At the r2SCAN+U+rVV10 level, the (201) surface of Cu5O4Cl [P21/m, No. 11] shows a WF of 6.1 eV. According to DFT (LDA), the (311) surface of C54 TiGe2 [Fddd, No. 70] has a WF of 4.5 eV. At the DFT-r2SCAN level, the (11-22) surface of SrPd4B [P6/mmm, No. 191] shows a WF of 3.7 eV. According to DFT-r2SCAN, the (11-22) surface of Mg2Cu3Si-type Mn2Co3Ge has a WF of 4.2 eV. At the DFT-r2SCAN level, the (10-11) surface of Ta10Ge6Si [P-31m] shows a WF of 4.0 eV. According to r2SCAN+rVV10, the (110) surface of BaPtBi [F-43m, No. 216] has a WF of 3.4 eV. According to DFT-r2SCAN, the (201) surface of Ti2Os4SnSi [P4/mmm, No. 123] has a WF of 4.4 eV. According to DFT-r2SCAN, the (11-8) surface of AgHgCdTe3 [C2/m] has a WF of 5.2 eV. According to r2SCAN+rVV10, the (001) surface of Ti2TaBi [P4/nmm, No. 129] has a WF of 4.3 eV. According to DFT-r2SCAN, the (0001) surface of MgHfS2 [P63/mmc, No. 194] has a WF of 3.8 eV. At the DFT-PBEsol level, the (100) surface of Ti3CuAu2 [Pmma] shows a WF of 4.5 eV. At the r2SCAN+rVV10 level, the (11-22) surface of ThZr2 [P6/mmm] shows a WF of 3.5 eV. According to DFT-r2SCAN, the (011) surface of FePd13 [C2/m, No. 12] has a WF of 4.9 eV. At the DFT-r2SCAN level, the (110) surface of Fe2NiAl3 [Pmmm, No. 47] shows a WF of 4.7 eV. According to DFT-r2SCAN, the (103) surface of Sc3CoGa2 [P4/mmm, No. 123] has a WF of 3.8 eV. In the lab, PtSn4 (orthorhombic PtSn4, Ccce) shows a work function of 4.7 eV (film, (010) face, photoemission secondary electron cut-off). At the DFT-r2SCAN level, the (01-12) surface of PtSn4 [P3121] shows a WF of 4.3 eV. According to DFT-r2SCAN, the (100) surface of ScPtGe [Pnma] has a WF of 2.9 eV. According to DFT-r2SCAN, the (211) surface of Sc2CuSi2 [P4/mbm] has a WF of 3.9 eV. At the DFT-PBEsol level, the (11-20) surface of Ni2Ga2Al [P-3m1, No. 164] (spin polarisation off) shows a WF of 4.8 eV. At the DFT-r2SCAN level, the (110) surface of Ru2PtAl4 [I4/mmm, No. 139] shows a WF of 4.8 eV. At the DFT-PBEsol level, the (100) surface of ScRh5Al7 [Imm2, No. 44] shows a WF of 4.0 eV. According to DFT-r2SCAN, the (331) surface of Heusler Ru2TaAl [Fm-3m] has a WF of 4.5 eV. At the DFT-r2SCAN level, the (41-50) surface of Y6Pt7Cu [R-3, No. 148] shows a WF of 3.4 eV. According to r2SCAN+rVV10, the (110) surface of ZrTe4 [P4/mcc, No. 124] has a WF of 4.6 eV.